Computed values

crystal; symmetry; case; theory; remark; cell volume per atom [A^3/atom]; lab value
Co₆VGe; P4/mmm; (001) biaxial strain, ε = -1%; PET-OMat-S (machine-learned potential); -; 11.1; -
SnCdSTe; Cm; P = 3 GPa; PBEsol; -; 23.9; -
Li₂Na₂KRb₃Te₄; Fmm2; -; PET-OMat-S (machine-learned potential); -; 35.3; -
SrHfSe₃ (strontium hafnium selenide); I4/mcm; -; LDA; -; 25.3; -
Al₂CoIr₂ReTi₂; P4̄m2; -; r²SCAN; -; 13.9; -
Ba4W2SO7; C2/m; -; PBEsol; -; 16.4; -
BaSr₂AsPO₈; R3m; -; r²SCAN; -; 13.9; -
Ni₄Co₁₅Fe; P4/mmm; P = 2.5 GPa; MEAM (force field); -; 10.9; -
NbC (columbium carbide); Immm; -; PBEsol; doubtful: the cell isn't fully relaxed; 11.0; NbC (Fm-3m): volume 11.16 Å³/atom (diffraction)
WV₃Ta₂; R3̄m; (112̄0) biaxial strain, ε = +2%; LDA; -; 15.1; -
W₃Ti₂Zr₂N₇; R3m; -; PBEsol; -; 10.3; -
Pb₂SnTeO₄Br₂; Amm2; (100) biaxial strain, ε = -2.4%; HSE06; -; 19.7; -
Sc3As2Se; P63/mmc; +3% uniaxial strain along [0001]; PBEsol; -; 20.2; -
full-Heusler Co₂MnGe; -; (001) biaxial strain, ε = +1.5%; LDA; -; 11.1; -
ordered Si₀.₅Ge₀.₅; P4̄m2; (100) biaxial strain, ε = +0.5%; GFN1-xTB (tight binding); -; 23.3; -
Sn₂Tl₄La₃; C2/m; -; PET-OMat-S (machine-learned potential); -; 31.2; -
IrB (iridium monoboride); P6̄m2; -; HSE06; -; 10.6; -
C₁₄H₁₂Br₄; P1̄; -; HSE06+D3; -; 12.7; volume 12.28 Å³/atom (100 K, diffraction)
Y2Ni2CGe2; C2/m; at 4 GPa; r²SCAN; -; 15.7; -
Ga₃ZnIr₄; P4/mmm; -; SCAN; -; 13.3; -
Hg₃PbSTe₃; Pmm2; -; PBEsol; -; 34.6; -
Fe5Co4Si3; Imm2; -; HSE06; -; 11.4; -
C2H2N2O; Pnma; at 4 GPa; rVV10; -; 9.1; -
MoSr₂O₅; I4mm; -; MACE-MPA-0+D3(BJ) (machine-learned potential); -; 16.6; -